Simulation summary

Task: estimate the r2SCAN result for orthorhombic La-Co-Ga compound La2CoGa (Cmcm).
Answer: cell volume per atom 24.9 Å³ per atom

Q: What does r2SCAN+rVV10 give for triclinic C13H13FO4S (P-1)?
A: The cell volume per atom is 9.7 Å³ per atom.

Q: What does r2SCAN give for orthorhombic Sc4CS2 (Cmmm)?
A: The cell volume per atom is 18.4 Å³ per atom.

Task: estimate the r2SCAN result for orthorhombic AgPt3O6 (silver platinum oxide) (Cmmm).
Answer: cell volume per atom 11.7 Å³ per atom

Task: estimate the r2SCAN+rVV10 result for triclinic C16H14MnN3O4 (P-1).
Answer: cell volume per atom 9.8 Å³ per atom

Q: What does r2SCAN give for Y4PS3 (Cmmm)?
A: The cell volume per atom is 21.6 Å³ per atom.

Q: What does r2SCAN give for orthorhombic Mo-Pd-Pt compound MoPd2Pt3 (Cmmm)?
A: The cell volume per atom is 15.1 Å³ per atom.

Task: estimate the r2SCAN result for hexagonal BaNiCuSi (barium nickel copper silicide) (P63mc).
Answer: cell volume per atom 20.4 Å³ per atom

Task: estimate the r2SCAN result for rhombohedral La-Ni-Ir compound LaNi2Ir (R-3m).
Answer: cell volume per atom 18.3 Å³ per atom

Q: What does r2SCAN give for tetragonal Tl2SrCu2F7 (thallium strontium copper fluoride) (I4/mmm)?
A: The cell volume per atom is 15.1 Å³ per atom.

Task: estimate the r2SCAN+rVV10 result for orthorhombic Fr2LiAlAs2 (francium lithium aluminum arsenide) (Ibam).
Answer: cell volume per atom 29.9 Å³ per atom

Q: What does r2SCAN+U give for T′-samarium cuprate?
A: The cell volume per atom is 13.1 Å³ per atom.

Task: estimate the r2SCAN result for hexagonal ScMn6P4 (scandium manganese phosphide) (P-6m2).
Answer: cell volume per atom 13.0 Å³ per atom

Task: estimate the r2SCAN result for orthorhombic Fe-Ni-Rh compound Fe2Ni3Rh (Cmmm).
Answer: cell volume per atom 11.7 Å³ per atom

Q: What does r2SCAN give for tetragonal ordered Ti2Ga0.5Al0.5 (P4/mmm)?
A: The cell volume per atom is 16.4 Å³ per atom.

Q: What does r2SCAN give for Ca2CuN2 (I4/mmm)?
A: The cell volume per atom is 15.4 Å³ per atom.

Q: What does r2SCAN give for monoclinic Y6Pt2C (yttrium platinum carbide) (P21/c)?
A: The cell volume per atom is 24.8 Å³ per atom.

Q: What does r2SCAN give for monoclinic Hf-Co-In-Sn compound Hf4Co2In4Sn (P2/m)?
A: The cell volume per atom is 19.9 Å³ per atom.

Task: estimate the r2SCAN result for tetragonal Fe-Cu-Al compound FeCuAl (P4/nmm).
Answer: cell volume per atom 12.3 Å³ per atom

Task: estimate the r2SCAN+U result for NaScNp2O8 (Cmmm).
Answer: cell volume per atom 13.3 Å³ per atom

Task: estimate the r2SCAN result for tetragonal Nb-Ni-Al compound NbNi14Al (P4/mmm).
Answer: cell volume per atom 11.0 Å³ per atom

In the lab, CsPrP4O12 (P21) shows a volume of 15.87 Å³/atom (diffraction).
Q: What does r2SCAN give for CsPrP4O12 (P21)?
A: The cell volume per atom is 16.2 Å³ per atom.

Task: estimate the r2SCAN result for monoclinic Ti-Pt-Ga compound Ti3Pt2Ga4 (C2/m).
Answer: cell volume per atom 15.6 Å³ per atom

Task: estimate the r2SCAN+rVV10 result for tetragonal Fr4Pb3Cl10 (francium lead chloride) (I4/mmm).
Answer: cell volume per atom 37.1 Å³ per atom